DFT results

| Crystal | Symmetry | Functional | Volume per atom [Å³/atom] | experimental value |
|---|---|---|---|---|
| U4MnN5 | Immm, #71 | DFT-r2SCAN | 13.8 | - |
| Ag2SrAs2 | I4/mmm, #139 | r²SCAN+rVV10 | 21.9 | - |
| ordered Cs0.2Li0.8Cl | P4/nmm, #129 | DFT-PBE | 22.1 | - |
| BiK3O4 | P2/c, #13 | DFT-PBE | 18.1 | BiK3O4 (P-1): volume = 18.71 Å³/atom (diffraction) |
| GaCu2Ca | R-3m, #166 | DFT-PBEsol | 18.5 | - |
| Cs3Ta2Te6 | C222 | DFT-r2SCAN | 43.9 | - |
| La2AsI2 | P-3m1 | r²SCAN+D4 | 37.0 | - |
| NiCs2F4 | I4/mmm, #139 | DFT-r2SCAN | 18.4 | - |
| VRuLa2O6 | P2_1/c, #14 | DFT-r2SCAN | 12.2 | - |
| ThAu2Tl2Te4 | C2/m, #12 | r²SCAN+rVV10 | 30.3 | - |
| PbZrSiO5 | C2/c | r²SCAN+rVV10 | 13.6 | - |
| Ga3Pt5 | Cmmm, #65 | DFT-r2SCAN | 14.9 | volume = 14.74 Å³/atom (diffraction) |